How well do first-principles methods describe LiCaPO4 (P31c)?

### Volume
| source | value | notes |
|---|---|---|
| PBE0 | 11.77 Å³/atom | calculated |
| r²SCAN0 | 11.4 Å³/atom | calculated |
| PBEsol | 11.62 Å³/atom | calculated |
| r2SCAN | 11.56 Å³/atom | calculated |
| lab | 11.63 Å³/atom | diffraction |